DFT results

YNbO<sub>4</sub> (P2/c) by DFT (r2SCAN) => calculated bandgap energy 3.88 eV; vs experiment: YNbO4 (C2/c): optical gap = 4.3 eV (luminescence excitation spectrum)
CsClF<sub>2</sub> (P6<sub>3</sub>/mmc) by hybrid DFT (HSE06) => calculated bandgap energy 5.59 eV
ordered In<sub>0.5</sub>Al<sub>0.5</sub>P (Pna2<sub>1</sub>) by hybrid DFT (HSE06) => calculated bandgap energy 2.51 eV; vs experiment: In0.5Al0.5P (zincblende random alloy, F-43m): smallest direct gap = 2.6 eV (film, low-temperature optical absorption)
WO<sub>3</sub> (P6mm) by DFT (r2SCAN) => calculated bandgap energy 2.73 eV; vs experiment: WO3 (P21/c): band gap = 2.75 eV
NaBa<sub>2</sub>Cu<sub>3</sub>As<sub>3</sub> (P-62m) by DFT (r2SCAN) => calculated bandgap energy 0.00 eV
SrCuAs (P6<sub>3</sub>/mmc) by hybrid DFT (HSE06) => calculated bandgap energy 0.53 eV
CsSiPTe (C2) by DD-r2SCANH with spin-orbit coupling => calculated bandgap energy 2.55 eV
ThRu<sub>2</sub>Zn<sub>2</sub> (I4/mmm) by DFT (r2SCAN) => calculated bandgap energy 0.00 eV
LiLaSi (P4/nmm) by rev-vdW-DF2 => calculated bandgap energy 0.00 eV
SnGeF4 (P21) by hybrid DFT (HSE06) => calculated bandgap energy 4.76 eV
Ag5Ge (R32) by DFT (r2SCAN) => calculated bandgap energy 0.00 eV
Cs<sub>2</sub>GeBrCl<sub>3</sub> (Aem2) by hybrid DFT (HSE06) => calculated bandgap energy 2.33 eV